DFT results

YSc₂AlN₄ (Cm, no. 8) was studied in PBEsol, where its theoretical minimum direct energy gap equals 1.235 eV.

wurtzite BeTe (P63mc) was studied in revPBE, where its theoretical minimum direct energy gap equals 3.462 eV. Experiment gives BeTe (F-43m) a smallest direct gap of 4.1 eV (298 K).

Within HSE06, InAl2P3 (P3m1) is found to have a theoretical minimum direct energy gap of 2.795 eV.

Within PBE, alpha-silicon nitride (+1.2% uniaxial strain along [0001]) is found to have a theoretical minimum direct energy gap of 4.862 eV. In experiments on unstrained Si3N4 (P31c), the optical gap is 5.6 eV (powder, diffuse reflectance edge).

Within PBE, BaK₂S₂ (P3̄m1, no. 164) (on the lattice of BaAg2S2) is found to have a theoretical minimum direct energy gap of 2.696 eV.

Within LDA, Ca₂H₃PO₆ (P6̄2m, no. 189) (+3.6% uniaxial strain along [0001], other dimensions held) is found to have a theoretical minimum direct energy gap of 1.315 eV.

Cs2Cu2Br5I (Fmm2) (on the lattice of Cs2Au2Br5I) was studied in PBE, where its theoretical minimum direct energy gap equals 0.611 eV.

Ga3InN4 (P-43m) was studied in PBEsol, where its theoretical minimum direct energy gap equals 0.984 eV. When Ga3InN4 (alloy, P63mc) is measured, the band gap is 2.55 eV (film, 105 nm, 295 K, optical transmission).

h-boron nitride (P6₃/mmc, no. 194) (-1.6% uniaxial strain along [11-20]) was studied in GLLB-SC, where its theoretical minimum direct energy gap equals 6.420 eV. In the lab, BN (hexagonal (h-BN), P63/mmc) shows a smallest direct gap of 6.45 eV (film, doped, 300 K, photocurrent excitation spectroscopy).

Within r2SCAN, Pb₂CO₃Br₂ (P4/mbm, no. 127) (at 7.5 GPa) is found to have a theoretical minimum direct energy gap of 3.209 eV.

Suzuki phase Li₆MgF₈ (+1% biaxial strain in the (110) plane) was studied in HSE06@PBE, where its theoretical minimum direct energy gap equals 10.60 eV.

KAlSnO4 (P31c) was studied in PBE0@PBE, where its theoretical minimum direct energy gap equals 5.246 eV.